NiAlGe (F-43m), +2.4% uniaxial strain along [110] | LDA | cell volume per atom 14.3 Å³/atom
Ta3Mo5 (Im-3m, #229) | optB88-vdW | cell volume per atom 16.5 Å³/atom
AuInSe4 (C2/m, #12) | PBEsol | cell volume per atom 22.9 Å³/atom
ordered In0.5Ga0.5Te (P4/mmm, #123), at 6 GPa | MACE-MPA-0 (machine-learned potential) | cell volume per atom 25.7 Å³/atom
MgBi2Te4 (R-3m, #166) | GFN1-xTB (tight binding) | VRH shear modulus G 15.87 GPa | Hill Young's modulus EH 43.67 GPa | elastic constant C11 84.78 GPa | elastic constant C12 37.00 GPa | elastic constant C13 50.81 GPa | elastic constant C33 83.45 GPa
ordered In0.25Ga0.75Sb0.5As0.5 (R3m, #160) | PET-MAD-S 1.6 (machine-learned potential) | VRH shear modulus G 30.62 GPa | Hill Young's modulus EH 77.24 GPa | elastic constant C11 99.20 GPa | elastic constant C12 33.23 GPa | elastic constant C13 27.70 GPa | elastic constant C33 110.0 GPa
CoPt3 (R-3m, #166) | OFR2 | electronic DOS in a window of about ±0.2 eV centered on the Fermi energy 1.095 states/eV per atom | average Fermi velocity 4.173 10⁵ m/s | spin polarisation near the Fermi level -19.34 % | max. atomic spin moment ms 2.032 Bohr magnetons; vs observed: CoPt3 (Cu3Au type, Pm-3m): ordered moment 1.64 μB (for Co, atomically ordered)
ZnNiSb2 (P-3m1, #164) | r2SCAN | formation energy per atom -0.12 eV per atom
Cd6Te5Se (P31m, #157) | SevenNet-0 (machine-learned potential) | VRH shear modulus G 10.12 GPa | Hill Young's modulus EH 27.78 GPa | elastic constant C11 49.44 GPa | elastic constant C12 31.16 GPa | elastic constant C13 26.58 GPa | elastic constant C33 58.45 GPa
SiC (P3m1), +3% biaxial strain in the (11-20) plane, other dimensions held | BEEF-vdW (remark: without LO-TO splitting) | top zone-centre optical mode 846 cm^-1; vs observed: unstrained SiC (3-layer polytype, F-43m): highest zone-centre phonon 795 cm⁻¹ (Raman)
ordered In0.5Ga0.5P0.75Sb0.25 (Amm2, #38) | PBEsol | VRH shear modulus G 33.71 GPa | Hill Young's modulus EH 86.13 GPa | Poisson's ratio νH in the Hill approximation 0.278 | empirically estimated Vickers hardness 5.090 GPa | isotropic aggregate VP 4.725 km/s | polycrystalline transverse sound velocity 2.622 km/s
ordered PrMn2Si1.5Ge0.5 (Amm2, #38) | PBEsol+DMFT | largest local d moment surviving at long times in the paramagnet 1.918 Bohr magnetons | largest instantaneous d-shell moment m_inst 2.617 Bohr magnetons
InGeSbS (P3m1, #156), on the lattice of InGeAsS | CAM-B3LYP | theoretical minimum vertical band gap 3.540 eV
ordered GaSe0.5S0.5 (P3m1, #156), +1.5% uniaxial strain along [1-100], other dimensions held | r2SCAN+D3(BJ) (remark: without LO-TO splitting) | top zone-centre optical mode 338 cm^-1; vs observed: unstrained GaSe0.5S0.5 (alloy, layered hexagonal, P63/mmc): highest zone-centre phonon 340 cm⁻¹ (Raman spectroscopy)
Pb2Fe2OS2F2 (I4/mmm), at 2 GPa | r2SCAN (remark: doubtful: the run may have ended in a false, metastable or unconverged electronic or spin state) | theoretical energy band gap 0.00 eV
KCl, on the lattice of TlCl | GLLB-SC | theoretical minimum vertical band gap 9.856 eV; vs observed: unstrained KCl (Fm-3m): band gap 8.4 eV (direct)